DFT results

[DFT-r2SCAN] Li₂Tl [Cmcm, orthorhombic]: calculated E_gap = 0.0 eV
[DFT-PBE] TcPdAl₂ [Fm3̄m, cubic]: calculated E_gap = 0.0 eV
[DFT-r2SCAN] orthorhombic PbZrO₃: calculated E_gap = 3.3 eV
[GW (G₀W₀@r2SCAN)] Hg₂CdCl₂F₄ [P3̄m1, trigonal]: calculated E_gap = 3.8 eV
[DFT-HSE06] K₂VO₂N [Cmce, orthorhombic]: calculated E_gap = 2.9 eV
[DFT-HSE06] Li₂B₂O₅ [C2, monoclinic]: calculated E_gap = 6.8 eV
[DFT-HSE06] Sr₁₄Sn₃As₁₂ [R3, rhombohedral]: calculated E_gap = 1.5 eV
[DFT-r2SCAN] HfTc₃B [Pm3̄m, cubic]: calculated E_gap = 0.0 eV
[DFT-r2SCAN] FeNi₂P₂ [P3m1, trigonal]: calculated E_gap = 0.0 eV
[DFT-HSE06] Ag₂SrSiS₄ [I4̄2m, tetragonal]: calculated E_gap = 1.7 eV; vs experiment: band gap 2.08 eV (tetragonal Ag2BaGeS4 type, powder, diffuse reflectance)
[DFT-HSE06] CsCuMgSe₂ [I4̄m2, tetragonal]: calculated E_gap = 2.6 eV
[DD-r2SCANH with spin-orbit coupling] KAsH₂ [P2₁/m, monoclinic]: calculated E_gap = 4.0 eV